Calculated properties

SrMnO3 (C2221)
functional: r2SCAN+U
theoretical band gap: 2.39 eV
experimental value: SrMnO3 (4H hexagonal perovskite, P63/mmc): band gap 2.5 eV (film, UV-Vis transmission)

orthorhombic MnFe2B4 (Immm)
functional: r²SCAN
largest local moment: 2.41 μ_B
saturation magnetization: 0.00 T
abs((N_↑ − N_↓)/(N_↑ + N_↓)) at EF: 0.00 %
FM stabilisation energy against the most favourable competing order: -34 meV per magnetic atom